* orthorhombic Be₂CaGe₂ (Cmme), Ga-for-Ge substitution (Ga_Ge) (5-fold site), 1 out of 12: PBEsol ΔE_sub 0.61 eV
* Pd(111) slab, 9.0-Å-thick slab: PBEsol density of states within about 0.2 eV of the Fermi energy 2.237 states/eV per atom
* chalcopyrite CdGeAs₂: PET-MAD-S 1.6 (machine-learned potential) formation enthalpy -0.15 eV per atom; vs measured: formation enthalpy = -64.8 kJ/mol
* AlN (F-43m), (110) surface, 4.7 Å film: PBE+D3(BJ) calculated smallest valence-to-conduction band gap at the same k-point 2.095 eV; vs measured: AlN (F-43m): smallest direct gap = 5.93 eV (film, spectroscopic ellipsometry)
* trigonal Ga₂CO (P3m1): MACE-MPA-0 (machine-learned potential) lowest ω_opt(Γ) (< 0 if imaginary) 95.10 cm-1
* monoclinic Zr₂TiHfSi₄O₁₆ (C2), neutral Si vacancy (V_Si) (site 1 of 3), 24-site supercell: AM05 calculated maximum gap around the Fermi energy 2.282 eV, calculated gap between the highest occupied and lowest unoccupied levels 0.378 eV
* monoclinic Ge₄S₂TeSe (Cm): rev-vdW-DF2 mean Se–neighbor distance (3 nearest neighbors) 2.604 Å, mean Te–neighbor distance (3 nearest neighbors) 2.768 Å
* B31 NiSi, Ga-for-Si substitution (Ga_Si), 6.25% Ga doping, -0.5% biaxial strain in the (001) plane: PBEsol density of states within about 0.4 eV of the Fermi energy 0.275 states/eV per atom